Calculated properties

With GW (G0W0 from PBEsol), we obtain for rhombohedral PtS8Sn3 (R-3m, #166) (ε_biax = +0.8% in the (0001) plane) a calculated min. direct gap of 1.740 eV. Calculations on AlAsO4 (I-4) with r2SCAN+D3(BJ) yield a calculated min. direct gap of 5.172 eV. With PBE0@PBE, we obtain for rhombohedral MgO2Zn (R-3m, #166) (ε_biax = -2.4% in the (0001) plane) a calculated min. direct gap of 5.430 eV. Measurements on MgO2Zn (alloy, P63mc) find a band gap of 4.5 eV (film). Calculations on w-BN (P63mc) with GGA-PBE yield a calculated min. direct gap of 8.306 eV. Experimentally, BN (hexagonal (layered), P63/mmc) has a smallest direct gap of 6.42 eV (film, 300 K, photocurrent excitation spectroscopy).